Calculated properties

| formula | space group | case | method | remark | result | measured |
|---|---|---|---|---|---|---|
| CdTe2O5 | C2/c | - | SevenNet-l3i5+D3(BJ) (machine-learned potential) | - | Hill shear modulus 19.06 GPa; isotropic Young's modulus in the Voigt–Reuss–Hill (VRH) scheme 51.02 GPa; Hill-averaged Poisson ratio 0.339; polycrystalline longitudinal sound velocity 3.664 km/s; vt (polycrystal) 1.810 km/s; Debye temperature from elastic constants 240.2 K | - |
| Ir8Ni3 | C2/m | at a pressure of 2.5 GPa | DFT-r2SCAN | - | unit-cell parameter a 8.428 angstrom; lattice constant b 3.729 angstrom; cell parameter along the c axis 9.599 angstrom; ρ_calc 19.50 g cm⁻³; avg. NN distance rNN 2.634 angstrom; distance from iridium to the closest atom in its first coordination shell 2.625 angstrom | - |
| WNbO4 | I41md | using the WVO4 cell parameters | DFT-PBEsol | - | average DOS within approximately ±0.4 eV of the Fermi level 0.292 states/eV per atom | - |
| lacunar spinel Nb4GaS8 | - | at a pressure of 4 GPa | DFT-r2SCAN | - | unit-cell parameter a 9.888 angstrom; ρ_calc 4.794 g cm⁻³; avg. NN distance rNN 2.348 angstrom; distance from gallium to the closest atom in its first coordination shell 2.268 angstrom; longest center-to-vertex distance in the Ga coordination polyhedron 2.268 angstrom; volumetric strain -4.061 % | Nb4GaS8 (F-43m) at ambient pressure: a = 10.02 Å (X-ray diffraction) |
| Pb3CdSe4 | I4/mmm | I4/mmm site ordering | DFT-PBEsol | - | average DOS within approximately ±0.4 eV of the Fermi level 0.098 states/eV per atom; total-energy difference E − E(ordered P4/mmm) 1.682 meV per atom | - |
| CuAlSeS | P-4 | - | SCAN+rVV10 | - | computed lowest direct band-gap energy E_dir 1.860 eV | - |
| wolframite-type InTaO4 | - | +2% biaxial strain parallel to (010) | DFT-r2SCAN | - | longest center-to-vertex distance in the In coordination polyhedron 2.227 angstrom; strain component in the direction normal to (010) -1.982 % | - |
| LaTaN2O | P3221 | - | HLE17 | - | electron band mass 0.88 m₀ | - |
| Ba2LaCoO6 | Fm-3m | -1% biaxial strain parallel to (001) | DFT-r2SCAN | - | ρ_calc 6.543 g cm⁻³; avg. NN distance rNN 2.114 angstrom; distance from lanthanum to the closest atom in its first coordination shell 2.295 angstrom; longest center-to-vertex distance in the La coordination polyhedron 2.337 angstrom; strain component in the direction normal to (001) 0.560 % | - |
| ScGaInAlN4 | Pm | - | LAK | - | average volume per atom 13.2 Å³/atom | - |
| RhNiAgIn3 | Amm2 | +2% biaxial (001) strain at constant perpendicular cell length | BEEF-vdW | - | computed electronic band gap 0.00 eV | - |
| ordered Zr0.5Ti0.5S0.5Se1.5 | Pm | - | DFT (LDA) | - | computed electronic band gap 0.00 eV | - |
| TaNi7 | Fm-3m | uniaxially strained by -1.5% along [110] | r²SCAN-L | - | average DOS within approximately ±0.2 eV of the Fermi level 1.059 states/eV per atom | - |
| In2ZrCl6 | R-3 | using the In2ZrBr6 cell parameters | r²SCAN+rVV10 | - | computed electronic band gap 3.02 eV | - |
| CuFeO2 | P63/mmc | AFM ↑↓↑↓ | DFT-r2SCAN | doubtful: it relaxed to a cell whose proportions differ from the given one's by over 8% | highest spin magnetic moment among all atomic sites 4.061 μ_B; total energy with respect to the ferromagnetically initialised state -13.08 meV per Fe atom | CuFeO2 (delafosite, R-3m): ordered moment 4.4 μB (for Fe) |
| InGa5Te3Se3 | Cm | at a pressure of 1 GPa | rev-vdW-DF2 | - | average volume per atom 27.5 Å³/atom | - |